DFT results

DFT (PBEsol) run on trigonal Ga5 In1 Sb29 in P3m1, trigonal finished: volume = 29.4 Å³/atom
r2SCAN meta-GGA run on rhombohedral Be4 H2 Mg3 P4 in R-3m, rhombohedral finished: volume = 13.1 Å³/atom
r2SCAN meta-GGA run on BaAl2ZrO6 in P-1 finished: volume = 14.1 Å³/atom
r2SCAN meta-GGA run on La4Bi2MgO4 in I4/mmm finished: volume = 21.2 Å³/atom
r2SCAN+rVV10 run on trigonal As3 B4 S4 in P312, trigonal finished: volume = 17.9 Å³/atom
r2SCAN meta-GGA run on Cs2PbS3 in C2/m finished: volume = 38.2 Å³/atom
HSE06 hybrid DFT run on monoclinic K2 O4 Ti1 in C2/c, monoclinic finished: volume = 15.0 Å³/atom
HSE06+D3 run on tetragonal Cs1 Sb1 Sr1 in P4/nmm, tetragonal finished: volume = 44.8 Å³/atom
HSE06 hybrid DFT run on monoclinic As1 Mg2 P3 Si2 in C2, monoclinic finished: volume = 21.4 Å³/atom
r2SCAN meta-GGA run on Hf16C15 in R-3m finished: volume = 12.9 Å³/atom
r2SCAN+rVV10 run on orthorhombic Ba2 Nb2 O7 in Pnma, orthorhombic finished: volume = 14.6 Å³/atom
r2SCAN+rVV10 run on sillenite Bi12BO20 finished: volume = 15.0 Å³/atom
r2SCAN meta-GGA run on triclinic Li8 O6 Ta1 in P-1, triclinic finished: volume = 8.6 Å³/atom
HSE06+D3 run on triclinic As4 Br1 C12 F31 N12 in P1, triclinic finished: volume = 14.1 Å³/atom
r2SCAN+U run on rhombohedral La2 O4 Pb1 in R-3m, rhombohedral finished: volume = 16.9 Å³/atom
BEEF-vdW run on Ca3Ag2 in R-3 finished: volume = 30.8 Å³/atom
r2SCAN+rVV10 run on hexagonal Cu1 Ga1 in P6_3/mmc, hexagonal finished: volume = 13.4 Å³/atom
r2SCAN meta-GGA run on trigonal Al3 Mn4 Ni5 in P3m1, trigonal finished: volume = 12.3 Å³/atom
r2SCAN+rVV10 run on tetragonal Cs1 Sn1 Te2 in I4/mcm, tetragonal finished: volume = 39.1 Å³/atom
r2SCAN meta-GGA run on Cs8Zr4Ti12O35Te in P1 finished: volume = 18.3 Å³/atom
r2SCAN+rVV10 run on tetragonal Bi2 Cu2 O4 Y1 in I4/mmm, tetragonal finished: volume = 16.2 Å³/atom
r2SCAN meta-GGA run on zinc-blende LiF finished: volume = 9.9 Å³/atom; vs experiment: LiF (Fm-3m): volume = 8.17 Å³/atom (diffraction)
r2SCAN+rVV10 run on monoclinic Mn2 Te4 Zr1 in P2_1/m, monoclinic finished: volume = 26.2 Å³/atom
HSE06+D3 run on triclinic Bi1 Cu1 F8 in P-1, triclinic finished: volume = 14.8 Å³/atom
r2SCAN+D4 run on rhombohedral Ge1 Se1 in R-3m, rhombohedral finished: volume = 27.8 Å³/atom; vs experiment: Ge1 Se1 (Pnma): volume = 22.57 Å³/atom (diffraction)
r2SCAN meta-GGA run on trigonal Au6 Ni11 Si1 in P-3, trigonal finished: volume = 13.1 Å³/atom
r2SCAN meta-GGA run on monoclinic Mo5 Pd3 in C2/m, monoclinic, no spin finished: volume = 15.4 Å³/atom
r2SCAN+rVV10 run on orthorhombic Au1 Ba3 I5 in Pnma, orthorhombic finished: volume = 39.6 Å³/atom
HSE06 hybrid DFT run on hexagonal Ac1 P1 in P6_3/mmc, hexagonal finished: volume = 31.2 Å³/atom
r2SCAN+rVV10 run on ScGaS3 in R3m finished: volume = 21.1 Å³/atom
r2SCAN meta-GGA run on La4NiS3 in P2/c finished: volume = 25.8 Å³/atom
r2SCAN meta-GGA run on rhombohedral C4 Hf3 Nb1 in R-3m, rhombohedral finished: volume = 12.2 Å³/atom